1. NaVO3 [P21/m], no spin: r2SCAN meta-GGA calculated band gap 3.37 eV [experimental value: NaVO3 (C2/c): band gap 3.1 eV (powder, 295 K, diffuse reflectance)]
2. Al$_{2}$(CN$_{2}$)$_{3}$ [C2/m]: HSE06 hybrid DFT calculated band gap 3.93 eV
3. LuAgSe2 [P-421m]: HSE06 hybrid DFT calculated band gap 1.87 eV
4. BiGeTe$_{3}$ [P2$_{1}$/c]: r2SCAN+D4 calculated band gap 0.80 eV
5. LiBeN [Pnma]: HSE06 hybrid DFT calculated band gap 2.85 eV
6. NaSr$_{4}$N$_{2}$I$_{3}$ [P$\bar{6}$m2]: HSE06 hybrid DFT calculated band gap 2.62 eV
7. TiIn [P4/mmm]: r2SCAN meta-GGA calculated band gap 0.00 eV
8. VMo$_{2}$C$_{2}$ [R$\bar{3}$m]: r2SCAN meta-GGA calculated band gap 0.00 eV
9. KLaPdO$_{4}$ [P4/nmm]: HSE06 hybrid DFT calculated band gap 0.00 eV
10. SrTa$_{2}$F$_{12}$ [P2/m]: HSE06 hybrid DFT calculated band gap 8.09 eV
11. Nb$_{6}$AlSn [Pm$\bar{3}$]: r2SCAN meta-GGA calculated band gap 0.00 eV
12. K$_{4}$NbS$_{2}$F$_{3}$ [R3m]: HSE06+D3 calculated band gap 1.30 eV
13. Ba$_{2}$TeS$_{3}$ [Pmc2$_{1}$]: HSE06 hybrid DFT calculated band gap 1.39 eV
14. Sr$_{2}$ZrSiO$_{6}$ [Fm$\bar{3}$m]: HSE06 hybrid DFT calculated band gap 5.43 eV
15. RbIF$_{4}$ [I4/mcm]: HSE06 hybrid DFT calculated band gap 4.54 eV
16. Ag$_{3}$NbO$_{4}$ [P2/c]: HSE06 hybrid DFT calculated band gap 1.81 eV